First-principles data

Task: estimate the MACE-MPA-0 (machine-learned potential) result for CuS (P42/mmc) (+0.8% uniaxial strain along [100]).
Answer: volume 18 Å³ per atom
Experimentally, unstrained CuS (P63/mmc) has a volume of 16.97 Å³/atom (diffraction).

Task: estimate the MACE-MPA-0 (machine-learned potential) result for NbTiAlO6 (P42nm, no. 102).
Answer: lowest optical phonon at the zone centre (negative if imaginary) -70.35 cm⁻¹